With SevenNet-0 (machine-learned potential), we obtain for neutral F in an interstitial position in Ga₂ScN₃ (P6₃mc) (supercell size: 48 atoms, reference: pure elements) a formation energy E_f of -1.97 eV. With PBE, we obtain for LuLaB₈ (Pmc2₁) (remark: doubtful: it includes the strain energy of another functional's geometry) a formation energy per atom of -0.55 eV/atom. With PBE, we obtain for a (010)-oriented surface of HfZrO₄ (Cmmm) (10.4 Å thin film) an electron affinity (EA) of 4.17 eV. With PBEsol, we obtain for the (010) surface of SnSiO4 (Pc) (16.0 Å film) an E_surf of 0.73 J/m². Calculations on a (11-20)-oriented surface of Cd₂Hg₂ZnTe₅ (R3m) (9.3 Å thin film) with LDA yield an IP of 5.34 eV. With PBEsol, we obtain for a (11-20)-oriented surface of Ag₂ClBr (R-3m) (3.9 Å thin film) an electron affinity (EA) of 4.36 eV. Calculations on a neutral Zn interstitial in MgCdZnO3 (Cm) (36-atom cell, from the pure elements) with PBEsol yield a formation energy E_f of 2.42 eV. With SCAN, we obtain for AlB₃N₄ (P-6m2) (remark: doubtful: it includes the strain energy of another functional's geometry) an energy of mixing ΔE_mix (reference states: BN and AlN, both in space group P-6m2) of 623.2 meV atom⁻¹. Calculations on a (11-20)-oriented surface of In₂AsSb (P3m1) (9.1 Å thin film) with r2SCAN yield an electron affinity (EA) of 3.99 eV. With PBE, we obtain for a (0001) slab of Re₃Ni (thickness ≈ 9 Å) a lattice parameter a of 5.407 Å, a mean nearest-neighbor separation of 2.590 Å and a vertical height h between the lowest and highest atoms of 6.495 Å. With LAK, we obtain for ReW3S6Se2 (P3m1) (remark: doubtful: the average over energy may be far from the value at the Fermi level itself, and can even change the other way) a DOS within ~0.4 eV of EF of 0.137 states/eV per atom. With PBEsol, we obtain for the (010) surface of MgZn2Se3 (Imm2) (12.2 Å film) an electron affinity (EA) of 4.07 eV. Calculations on ScInN₂ (Pmmn) with HSE06 yield a computed bandgap energy of 2.98 eV. With PBEsol, we obtain for a (11-20) film of CaSi2 (about 8 Å thick, with Cd for the outermost Ca) a mean nearest-neighbor separation of 2.618 Å, a vertical height h between the lowest and highest atoms of 6.397 Å and a nearest-neighbour separation between a substitutional atom and the host film of 3.190 Å. With PBE, we obtain for a (001)-oriented surface of orthorhombic WP (6.3 Å thin film) an E_surf of 2.17 J/m². Calculations on a (100)-oriented surface of SnSiGe₂ (Pmn2₁) (H-terminated 10.3 Å slab) with r2SCAN yield a computed bandgap energy of 1.19 eV. With PET-OMat-S (machine-learned potential), we obtain for a neutral Mo vacancy in MoAl₅ (P-1) (in the molybdenum-rich limit, using a cell of 36 atoms) a formation energy E_f of 3.03 eV. Calculations on a (11-20)-oriented surface of ScAlN₂ (R3m) (4.8 Å thin film) with vdW-DF-cx yield an IP of 4.00 eV. Calculations on TiHfZrNbO₈ (Pmmm) with PBE (remark: doubtful: it includes the strain energy of another functional's geometry) yield a formation energy per atom of -3.07 eV/atom. Calculations on a (110)-oriented surface of zinc-blende SiGe (F-43m) (H-terminated 21.8 Å slab) with LDA yield an electron affinity (EA) of 3.84 eV. With PBE, we obtain for Sr₂MnO₄ (I4/mmm) a lattice parameter a of 3.808 Å and a c of 12.60 Å. Experimentally, it has a = 3.787, c = 12.496 Å (β, K2NiF4 type). With revPBE, we obtain for neutral H in an interstitial position in γ-Mg₂SiO₄ (supercell size: 28 atoms, reference: pure elements) (remark: doubtful: it includes the strain energy of another functional's geometry) a formation energy E_f of 4.68 eV. Calculations on NbMo₂ReS₈ (Pm) with PBE+D3(BJ) yield a computed lowest direct band-gap energy E_dir of 0.916 eV. With PBEsol, we obtain for a (110) film of NaBi (about 14 Å thick ({100} on the underlying cubic axes), with K for the outermost Na) (remark: doubtful) a DOS within ~0.2 eV of EF of 0.474 states/eV per atom. Calculations on a (111)-oriented surface of Cu3Au-type Cu₃Pt (10.6 Å thin film) with SCAN yield a DOS within ~0.2 eV of EF of 0.390 states/eV per atom. Calculations on a free-standing 2D crystal of CdTiBr₆ with PBEsol yield an electron affinity (EA) of 5.54 eV. Calculations on neutral antisite Si on the Ge sublattice (next to 2 Si, 5 Ti and 2 Zr) in ZrTiSiGe (Pm) (32-site supercell) with PBEsol yield an average outward displacement of the defect's nearest neighbors of -0.028 Å and a maximum host-atom displacement Δr_max of 0.050 Å. With PBEsol, we obtain for wurtzite ZnSe (P63mc) a volume per atom of 22.4 Å^3/atom. Measurements on ZnSe (P63mc) find a volume of 22.39 Å³/atom (diffraction). Calculations on Ag5Cl3IBr (Imm2) with GFN1-xTB (tight binding) yield a maximum zone-centre vibrational frequency of the computational cell of 190.2 1/cm. Calculations on a (001) slab of W (thickness ≈ 14 Å) with PBE yield a work function of 4.14 eV. Calculations on a (11-20)-oriented surface of ScGaN₂ (P3m1) (8.5 Å thin film) with PBE yield a mean nearest-neighbor separation of 1.963 Å, a slab thickness between the outermost nuclei of 6.970 Å and a closest atom–atom distance of 1.871 Å. With B3LYP, we obtain for GaAlPAs (R3m) a computed widest DOS gap near the Fermi level EF of 2.571 eV and a computed highest occupied to lowest unoccupied eigenvalue gap of 2.571 eV.